First-principles data

At the r2SCAN level, the Cr-Os compound CrOs₃ (space group #194) shows a shear modulus of 211 GPa and a Young's modulus of 524 GPa.
At the HSE06+D3 level, the cesium erbium zinc telluride CsErZnTe₃ (space group #63) (remark: 4f moments left out) shows a net magnetic moment of 0.00 μB/atom.
According to r2SCAN+rVV10, T2-MgAl₂C₂ has a formation energy of -0.20 eV/atom.
At the r2SCAN+rVV10 level, the neodymium iron silicide NdFeSi₃ (space group #107) shows a density of 5.79 g/cm³, an energy above competing phases of 54 meV/atom and a states at Fermi level of 0.38 per eV per atom.
At the r2SCAN+DMFT at 600 K with a fixed double counting level, alpha-Co₂Si (double counting: fixed, bands: r2scan, kelvin: 600) shows a magnetic ions' share of the states at the poorer edge of the gap by DMFT, taken as 0 if there is no gap or a wide band sets it of 0.00 %.
At the r2SCAN level, half-Heusler LiZnSb shows a relative energy of the ZrBeSi-type form of 99 meV per atom.
According to HSE06, rhombohedral GeTe has a calculated least direct gap of 0.96 eV and a calculated band gap with spin-orbit coupling of 0.63 eV. In experiments on GeTe (R3m), the optical gap is 0.8 eV (crystalline, approximate absorption edge, probably Burstein-shifted above the true gap).
At the the RPA on a reaction (on r2SCAN's orbitals) level, AgHg2GaSe4 (space group I-42m) shows an energy given off on taking up O2 by the RPA of 4.53 eV per molecule.
At the r2SCAN level, Ca1 Ni2 P1 Si1 (space group #107) shows a net magnetic moment of 0.00 μB/atom.
According to r2SCAN, the calcium palladium germanide CaPdGe₃ (space group #107) has a volume of 19.8 Å³/atom.
At the linear response in r2SCAN level, the scandium titanium nitride ScTi₃N₄ (space group #166) shows an electron-phonon coupling λ in r2SCAN of 0.61.
At the r2SCAN level, Re2C (space group P63/mmc) shows a formation energy of -0.09 eV/atom.
According to r2SCAN, CdCr₂Se₄ spinel has a volume of 22.6 Å³/atom. Measurements on CdCr2Se4 (Fd-3m) find a volume of 22.07 Å³/atom (diffraction).
According to r2SCAN+U, the calcium vanadium oxide Ca₂V₃O₈ (space group #12) has a bulk modulus of 132 GPa.
According to ab initio molecular dynamics (r2SCAN, at a learned potential's melting point), the lanthanum gold silicide LaAu₂Si₂ (space group #139) (remark: with its light atoms made heavier) has a mean diffusion coefficient of the melt's atoms at the calculated melting point, by ab initio dynamics of 1.6 10⁻⁵ cm²/s.
According to r2SCAN, the Hf-Nb-Mo compound HfNb₂Mo (space group #216) has a bulk modulus of 172 GPa.